## Zr2NS [P6_3/mmc]
DFT (PBEsol) results
V/N: 14.5 Å³/atom

## GeZr2S3Se3 [P3m1], (10-10) plane strained biaxially by -1.5%
r2SCAN+rVV10 results
V/N: 22.6 Å³/atom

## NiAuSn2 [P-3m1]
DFT (r2SCAN) results
V/N: 19.5 Å³/atom

## Ga2Te5 [I4/m], -2.4% uniaxial strain along [001]
hybrid DFT (HSE06) results
computed bandgap energy: 1.66 eV
experiment: Ga2Te5 (I4/m): smallest direct gap 1.36 eV (film, optical absorption corrected for scattering)

## InPS4 [I222]
GW (G0W0 from r2SCAN) results
computed bandgap energy: 3.77 eV
experiment: InPS4 (I-4): band gap 3.44 eV

## KLu2TaO6 [C2/m]
hybrid DFT (HSE06) results
average electron effective mass: 1.32 m₀

## TiTaCSe2 [P3m1]
BEEF-vdW results
incompressibility: 38 GPa

## AlV3O6 [R3]
DFT (PBEsol) results
remark: not the ground state
V/N: 9.5 Å³/atom

## Li2MgHgBi2 [P-4m2]
DFT (PBEsol) results
Voigt–Reuss–Hill shear modulus: 15.95 GPa
polycrystalline Young's modulus (Hill): 41.54 GPa
elastic tensor component C11: 59.52 GPa
elastic tensor component C12: 20.46 GPa
elastic tensor component C13: 26.13 GPa
elastic tensor component C33: 50.96 GPa

## V2PdAsS4 [P-3m1]
PET-MAD-S 1.6 (machine-learned potential) results
incompressibility: 100 GPa

## B5N2P2As [R3m]
HSEsol results
V/N: 9.6 Å³/atom

## TaTi3 [I4/mmm]
hybrid DFT (HSE06) results
density of electronic states g(E) within roughly 0.2 eV on either side of the Fermi level: 1.030 states/eV per atom
average electron speed at the Fermi level: 3.985 10⁵ m/s

## Sr2ZrAlO6 [Fm-3m], in the Sr2TiAlO6 lattice
WC results
density of electronic states g(E) within roughly 0.2 eV on either side of the Fermi level: 0.440 states/eV per atom

## ordered InAs0.8Sb0.2 [R3m]
DFT (LDA) results
softest optical mode frequency at q = 0 (negative if unstable): 28.01 cm⁻¹

## Cu3Au-type PtCu3
DFT (r2SCAN) results
a-axis lattice constant: 3.684 angstrom
ρ: 12.81 g/cm³
⟨dNN⟩: 2.605 angstrom
experiment: a = 3.717 Å (cubic)

## ZrTiNi6 [Cmmm]
hybrid DFT (HSE06) results
computed bandgap energy: 0.00 eV

## CsScGeBr3Cl3 [P1]
PET-MAD-S 1.6 (machine-learned potential) results
softest optical mode frequency at q = 0 (negative if unstable): 23.09 cm⁻¹

## tetragonal scheelite BiVO4, under uniaxial strain of -1% in the [001] direction
DFT (r2SCAN) results
a-axis lattice constant: 5.137 angstrom
unit cell dimension c: 11.51 angstrom
ρ: 7.087 g/cm³
⟨dNN⟩: 1.842 angstrom
shortest bond length from Bi to its first coordination sphere: 2.436 angstrom
distance from Bi to its farthest first-shell neighbor: 2.459 angstrom
experiment: unstrained BiVO4 (pucherite, Pbcn): density 6.57 g/cm³; unstrained BiVO4 (tetragonal scheelite type, I41/a): a = 5.147, c = 11.722 Å

## Nb3CO2 [Amm2]
optPBE-vdW results
V/N: 12.1 Å³/atom

## Pd2Se2IBr3 [Pm]
rVV10 results
computed bandgap energy: 0.00 eV

## RuPtAgAl3 [Amm2]
hybrid DFT (HSE06) results
softest optical mode frequency at q = 0 (negative if unstable): 25.29 cm⁻¹

## Si5C3Ge2 [I-4m2], +1.6% biaxial strain in the (001) plane
r2SCAN-L results
V/N: 14.2 Å³/atom

## wurtzite BeTe, (0001) plane strained biaxially by +1.2%
SCAN+rVV10 results
computed bandgap energy: 2.42 eV
experiment: unstrained BeTe (F-43m): band gap 2.8 eV (indirect)

## Ti6C [Cmmm]
PBEsol+U results
density of electronic states g(E) within roughly 0.2 eV on either side of the Fermi level: 0.780 states/eV per atom

## Sc2PS [P4/mmm]
TM results
remark: doubtful
mixing enthalpy with respect to Fm-3m ScS and Fm-3m ScP: -54.48 meV per atom

## BaSeBr [Immm]
DFT (r2SCAN) results
ρ: 4.426 g/cm³
⟨dNN⟩: 2.993 angstrom
a-axis lattice constant: 4.647 angstrom
b-axis length: 6.186 angstrom
unit cell dimension c: 15.46 angstrom
⟨dNN⟩ (Br site, 4-fold coordination): 3.299 angstrom

## Zr2N [P4_2/mnm]
HISS results
V/N: 15.9 Å³/atom

## BiSF [P3m1]
r2SCAN+D3(BJ) results
heat of formation: -1.39 eV atom⁻¹

## Sc2CuAl [P4/mmm]
DFT (PBEsol) results
softest optical mode frequency at q = 0 (negative if unstable): 129.2 cm⁻¹

## AuCoSe2 [P6_3/mmc], in the AuCoS2 lattice
DFT (r2SCAN) results
density of electronic states g(E) within roughly 0.2 eV on either side of the Fermi level: 0.162 states/eV per atom

## CaY3 [Pmm2]
DFT (PBEsol) results
heat of formation: 0.09 eV atom⁻¹

## rutile GeO2 [P4_2/mnm]
DFT (PBEsol) results
Voigt–Reuss–Hill shear modulus: 132.6 GPa
polycrystalline Young's modulus (Hill): 333.6 GPa
elastic tensor component C11: 293.2 GPa
elastic tensor component C12: 171.8 GPa
elastic tensor component C13: 166.7 GPa
elastic tensor component C33: 534.1 GPa
experiment: shear modulus 150 GPa (tetragonal), Young's modulus 378 GPa (tetragonal), C11 337.2 GPa (single crystal, ultrasonics), C12 188.2 GPa (rutile structure, 298 K), C13 187.4 GPa (single crystal, ultrasonics), C33 599.4 GPa (single crystal, ultrasonics)